LDA run on elemental magnesium [Fm-3m, No. 225] finished: volume per atom = 21.8 A^3/atom [observed: Mg (P63/mmc): volume = 23.24 Å³/atom (diffraction)]
PBEsol run on InGaAl₂Sb₄ [Pm, No. 6], [001] axis strained uniaxially by -1.5% finished: energy difference ΔE with respect to the unstrained lattice = 1.536 meV per atom, uniaxial tensile stress (negative in compression) = -1.058 GPa
MACE-MPA-0 (machine-learned potential) run on HfMoCN [P3m1, No. 156], (0001) in-plane biaxial strain of -3.6%, no out-of-plane cell relaxation finished: energy difference ΔE with respect to the unstrained lattice = 60.56 meV per atom, average of the two in-plane principal stresses (tension taken as positive) = -26.77 GPa
SCAN run on cubic caesium lead fluoride finished: calculated lowest direct bandgap = 2.995 eV
optB88-vdW run on SnSi₇ [P3m1, No. 156], +1% (0001) biaxial strain finished: density of states within about 0.2 eV of the Fermi energy = 0.079 states/eV per atom
PBEsol run on NiAs-type scandium monotelluride [P6₃/mmc, No. 194], +1% (0001) biaxial strain finished: out-of-plane strain ε⊥ for the (0001) orientation = -1.134 %
PBEsol run on VNiF [R3m], -1.5% biaxial strain in the (0001) plane finished: density of states within about 0.2 eV of the Fermi energy = 0.863 states/eV per atom, average electron speed at the Fermi level = 2.907 10⁵ m/s, energy difference ΔE with respect to the unstrained lattice = 4.807 meV per atom, average of the two in-plane principal stresses (tension taken as positive) = -5.649 GPa
rSCAN run on CrF3 [R-3c], spins alternating (10-10) planes finished: magnetization M = 0.00 μ_B/atom
PBEsol run on Co₂Ni₃Cu₂ [Cm, No. 8], [001] axis strained uniaxially by -1.6% finished: magnetization M = 0.68 μ_B/atom
SCAN run on TaVO₅ [P2₁/m, No. 11], shear strain of +4.5% between the [100] and [010] directions finished: direction-averaged hole mass mh (harmonic mean) = 2.510 m0
GFN1-xTB (tight binding) run on copper monochloride [F-43m, No. 216], at the lattice parameters of CuBr (remark: doubtful) finished: direction-averaged hole mass mh (harmonic mean) = 3.936 m0 [observed: unstrained CuCl (F-43m): hole mass = 2 m_e]
LDA (VWN) run on ZrCuSi₂ [P4/nmm, No. 129], -2% (001) biaxial strain finished: density of states within about 0.2 eV of the Fermi energy = 0.389 states/eV per atom